Calculated properties

[optB88-vdW] Ti2SSeTe2 [Pm]: density of states within about 0.2 eV of the Fermi level = 0.405 states/eV per atom
[r2SCAN+D3(BJ)] ordered Mg0.4Cd0.4Hg0.2Se0.2Te0.8 [Cm] (remark: doubtful: it includes the strain energy of another functional's geometry): energy of mixing from Cd4HgSeTe4 and Mg4HgSeTe4 in the Imm2 structure = 1.708 meV/atom
[r2SCAN meta-GGA] MoLaN3 [Cmcm] (remark: doubtful): hole mass (harmonic mean over directions) = 1.308 m_e
[SG4] K2Te [P4/nmm]: energy of formation = -0.88 eV per atom
[DFT (PBEsol)] Ba4P2O [Cmce], (001) biaxial strain, ε = +0.5% (remark: doubtful): mean electronic relative permittivity = 8.452, long-wavelength refractive index (mean over directions) = 2.907
[GLLB-SC] GeSi2 [P-3m1], (0001) biaxial strain, ε = +1.5%: theoretical smallest direct gap = 1.368 eV
[HSE06 hybrid DFT] Zn2KBO3Cl2 [R32], (0001) biaxial strain, ε = +0.75%: strain normal to the (0001) plane = -0.919 %
[PET-OMat-S (machine-learned potential)] VTaNb [P3m1]: elastic constant C44 = 28.39 GPa, Poisson's ratio (Hill average) = 0.449, longitudinal speed of sound in a polycrystal = 4.283 km/s, transverse speed of sound in a polycrystal = 1.301 km/s, elastic Debye temperature = 172.2 K
[r2SCAN+D3(BJ)] SnTaS3Te [P3m1] (remark: without LO-TO splitting): top optical phonon = 390 cm⁻¹
[MACE-MPA-0 (machine-learned potential)] Al2Fe7 [P-3m1], (0001) biaxial strain, ε = +3.6% (remark: without LO-TO splitting): top optical phonon = 329 cm⁻¹
[HSE06 hybrid DFT] Pd3Pt5 [R-3m]: density of states within about 0.2 eV of the Fermi level = 1.241 states/eV per atom
[HSE06 hybrid DFT] Sn2GaLa2Ge [P-6m2] (remark: doubtful: it includes the strain energy of another functional's geometry): energy of formation = -0.67 eV per atom
[HSE06 hybrid DFT] Sn2HfO6 [P-31m]: lowest optical phonon at the zone centre (negative if imaginary) = 107.8 cm⁻¹
[rVV10] ZrMoSe3Te [P3m1]: elastic constant C33 = 50.61 GPa, elastic constant C44 = 6.84 GPa, Poisson's ratio (Hill average) = 0.317
[DFT (PBEsol)] SnPb3Se2Te2 [R3m]: elastic constant C33 = 70.66 GPa, elastic constant C44 = 47.48 GPa, Poisson's ratio (Hill average) = 0.253, longitudinal speed of sound in a polycrystal = 3.339 km/s, transverse speed of sound in a polycrystal = 1.920 km/s, elastic Debye temperature = 203.7 K
[HSE06 hybrid DFT] LiGePSe [R3m]: lowest optical phonon at the zone centre (negative if imaginary) = 63.62 cm⁻¹
[DFT (PBEsol)] AlIn2SbAs2 [Cm] (remark: doubtful: the gap is so narrow that the bands may be crossed or inverted): theoretical smallest direct gap = 0.023 eV
[MACE-MPA-0 (machine-learned potential)] InFe2Nb [Fm-3m], (110) biaxial strain, ε = -1%: volume = 14.7 Å³ per atom
[DFT-LDA] AuAsS2 [Cm] (remark: doubtful: it includes the strain energy of another functional's geometry): energy of formation = 0.02 eV per atom
[DFT-LDA] Ta3NaRb2O9 [P-3m1]: volume = 12.6 Å³ per atom
[HSE06 hybrid DFT] In4Ca2SO7 [R3m]: mean electron mass = 0.29 electron masses
[rSCAN] Ag2BeI3Br [Cm] (remark: doubtful): hole mass (harmonic mean over directions) = 0.725 m_e
[r2SCAN meta-GGA] In3Al2P5 [I-4m2], +2% biaxial strain in the (001) plane: strain normal to the (001) plane = -2.167 %
[DD-RSH-CAM] VNbNiO6 [P1]: largest spin moment on one atom = 1.825 μB
[DFT (PBEsol)] ZnCuAs [P63mc], (11-20) biaxial strain, ε = +0.8%: density of states within about 0.2 eV of the Fermi level = 0.106 states/eV per atom, energy relative to the unstrained cell = 0.710 meV/atom, mean in-plane stress, positive in tension = 0.817 GPa
[PET-OMat-S (machine-learned potential)] ZnCoMn2 [P4mm]: energy of formation = 0.03 eV per atom
[DFT-LDA] Sn2TiS4Se2 [P-3m1] (remark: doubtful: the gap is so narrow that the bands may be inverted): hole mass (harmonic mean over directions) = 0.744 m_e
[r2SCAN meta-GGA] AlIn2N3 [P-3m1], (0001) biaxial strain, ε = +1.6%: lattice constant a = 3.201 Å, lattice constant c = 7.755 Å, density = 7.208 g/cm³, mean distance to the nearest neighbour = 2.224 Å, shortest distance from N to its first shell of neighbours = 2.148 Å, longest distance from N to its first shell of neighbours = 2.327 Å
[r2SCAN meta-GGA] CrWCl2F4 [C2/m] (remark: doubtful: it includes the strain energy of another functional's geometry): energy of formation = -2.08 eV per atom
[HSE06 hybrid DFT] ordered Cs0.5Rb0.5CdAs [P-3m1]: theoretical band gap = 0.45 eV
[TPSS] NiIrY2B2N2 [P-4m2]: density of states within about 0.2 eV of the Fermi level = 0.315 states/eV per atom
[PET-MAD-S 1.6 (machine-learned potential)] chalcopyrite GaAgTe2: volume = 30.8 Å³ per atom [experimental value: volume 29.51 Å³/atom (diffraction)]